DFT results

Al3La5Ni2 [Cmcm, #63] / r2SCAN / width of the hyperbolic range of photon energy: 0.00 eV / chroma C*: 5 / lightness L*: 81 / redness a*: -4 / yellowness b*: 3 / least plasma energy over polarisations: 1.76 eV
Ca2Cu2HfS5 [C2/m, #12] / TASK / calculated excess of the least direct gap over the band gap in TASK: 0.22 eV
Zr4BN3 [Pm-3m] / linear response in r2SCAN / electron-phonon coupling λ: 0.61
alpha-beryllium sulfate / r2SCANh / calculated band gap: 8.9 eV
BaIn6Ir(011) surface [Immm, #71] / r2SCAN / work function: 2.8 eV
AgRhS2 [R-3m, #166] / r2SCAN+rVV10 / formation energy: -0.5 eV per atom
neodymium oxysulfide [P-3m1, #164] / r2SCAN+rVV10 (remark: 4f levels left out) / calculated band gap: 3.2 eV; vs experiment: band gap 4.28 eV (optical band gap)
BeHCl [Cmc21] / r2SCAN+rVV10 / density: 1.78 g/cm³ / energy above competing phases: 0 meV/atom / cohesive energy: 3.41 eV/atom
MnSnTe4Tl2 [I-42m, #121] / r2SCAN / magnetic moment: 0.0 μB per atom
Mg4PdY [Pmma, #51] / r2SCAN / formation energy: -0.3 eV per atom
SnSb2Te4 [R-3m], temperature: 300 / r2SCAN+rVV10 / lattice thermal conductivity in its best direction at 300 K by the Boltzmann equation in r2SCAN: 1.48 W/(m K) / mean lattice thermal conductivity with one isotope of each element at 300 K by the Boltzmann equation in r2SCAN: 1.19 W/(m K) / share of the heat-carrying phonons' scattering that is by four-phonon collisions at 300 K by the Boltzmann equation in r2SCAN: 11.9 % / free path beyond which half of the heat is carried at 300 K by the Boltzmann equation in r2SCAN: 7.7 nm / rise in the lattice thermal conductivity in r2SCAN at 300 K with one isotope of each element: 0.36 %
holmium stannate [Fd-3m, #227] / r2SCAN / electronic permittivity by r2SCAN: 4.02
Ga2PdY [Cmcm, #63] / r2SCAN with the coupling to phonons / Sommerfeld coefficient γ in r2SCAN: 4.80 mJ/(mol K²)
AuMg6(221) surface [Cmcm, #63] / r2SCAN / surface energy: 0.8 J/m²
MgPt5P [P4/mmm] / r2SCAN / magnetic moment: 0.0 μB per atom
strontium zinc oxide [Pnma, #62] / HSE06 / calculated least direct gap: 3.85 eV / calculated band gap with spin-orbit coupling: 3.84 eV; vs experiment: SrZnO2 (Pnma): band gap 3.95 eV (nanostructure, optical absorption edge)
strontium samarium oxide(100) surface [Fd-3m, #227] / r2SCAN (remark: may be polar) / surface energy: 1.4 J/m²
ordered AgGaSe1.5S0.5(101) surface [C2, #5] / r2SCAN / surface energy: 0.4 J/m²
Sr2Ga3Al [P-6m2] / r2SCAN / phonon-limited resistivity at 300 K along the best direction in r2SCAN, with any correction for spin-orbit coupling: 24.18 μΩ cm
HgZn4S5 [R3m] / AMSET without the carriers' screening of phonons (r2SCAN's bands fitted to HSE06's, with spin-orbit coupling) / mobility of holes at 600 K by AMSET: 4 cm²/(V s) / peak power factor with holes at 600 K by AMSET: 5.0 μW/(cm K²) / Seebeck coefficient with 10¹⁹ holes per cm³ at 600 K by AMSET: 460 μV/K / peak figure of merit with holes at 600 K for an assumed lattice: 0.25 / mobility of holes at 600 K by AMSET along the second-best axis: 6 cm²/(V s) / rate at which polar phonons scatter holes in the pure crystal at 600 K: 319.7 per ps
SrAlGe [P-6m2] / r2SCAN / magnetic moment: 0.0 μB per atom
Ge2O6V [C2/c, #15] / r2SCAN+U (remark: without LO-TO splitting) / highest zone-center phonon: 983 cm⁻¹
As2NiZr3 [Pnma, #62] / G₀W₀@r2SCAN / lifetime of electrons at 2 eV by G0W0: 6.8 fs / inelastic mean free path of electrons at 2 eV by G0W0: 1.7 nm / inelastic mean free path of electrons at 5 eV by G0W0: 0.4 nm / lifetime of holes at 2 eV by G0W0: 5.7 fs / inelastic mean free path of holes at 2 eV by G0W0: 0.6 nm
monazite-type praseodymium orthovanadate / r2SCAN / electronic permittivity by r2SCAN: 4.18